Calculated properties

## Ag2 I6 Te1 [P3̄1m], free-standing 2D crystal, 4-layer slab
PBEsol+D3 results
computed smallest direct gap: 1.088 eV

## Cu4 Pt1 [I4/mmm]
HSE12s results
computed band gap: 0.00 eV

## Ga1 Sc1 Ta1 [P4/nmm], Sn_Ga, 1-in-8 replacement
LDA results
density of states within about 0.4 eV of the Fermi level: 0.715 states/eV per atom

## VMoC [P3m1], (11-20) surface, 5.9 Å film
PBEsol results
computed band gap: 0.00 eV
experiment: bulk VMoC (hexagonal): band gap = 0 eV (a metal, no gap)

## Cr1 La2 O6 [C2/c]
r2SCAN results
volume: 14.2 Å³ per atom
experiment: volume = 14.26 Å³/atom (diffraction)

## C1 S4 Sc8 [R3̄m], Zr_Sc (4-fold site), x_Zr = 12.5%
r2SCAN results
lattice constant a: 7.048 Å
lattice constant c: 17.24 Å
mean distance from the doped site to its 4 nearest neighbours: 2.544 Å
change in volume per atom: -0.197 %

## (0 1 0) Fe5 Mn2 surface [P1̄], 10.6 Å thick film
r2SCAN results
work function: 3.82 eV

## Cd1 Na2 S1 Te1 [P3m1]
WC results
remark: doubtful: it includes the strain energy of another functional's geometry
formation energy: -0.82 eV per atom

## Al8 P5 Sb3 [Amm2], neutral V_P (site 1 of 4), 32-atom supercell
r2SCAN results
net spin moment of the cell: 1 μB
largest spin moment on one atom: 0.115 μB

## Cu4 Nb1 Pd1 [F4̄3m], Mo_Nb, 1-in-4 replacement
MACE-MPA-0 (machine-learned potential) results
substitution energy: 1.34 eV

## In3 O6 Sn1 Ti2 [C2/m]
r2SCAN results
bulk modulus: 134 GPa

## Au1 Ge1 P2 [I4̄2d], neutral V_P, 32-atom cell, chemical potentials of the pure elements
PET-OMat-S (machine-learned potential) results
formation energy: 1.04 eV

## Co2 Cu1 Te4 [I4₁/amd], neutral Cu_Co, 28-atom supercell
r2SCAN-L results
density of states within about 0.4 eV of the Fermi level: 0.474 states/eV per atom

## Be1 Hg3 Se2 Te2 [Pmm2], neutral Hg_Te (next to 4 Hg), 32-atom supercell
PBEsol results
computed widest gap near the Fermi level: 0.368 eV
computed gap between filled and empty levels: 0.368 eV

## In1 Ti3 [P4/mmm]
HISS results
density of states within about 0.4 eV of the Fermi level: 0.601 states/eV per atom

## (1 0 0) Cu2 Ge2 U1 surface [I4/mmm], 7.9 Å thick film
PBEsol+SOC results
density of states within about 0.2 eV of the Fermi level: 1.563 states/eV per atom
largest spin moment on one atom: 2.320 μB
largest orbital moment on one atom, in size: 3.240 μB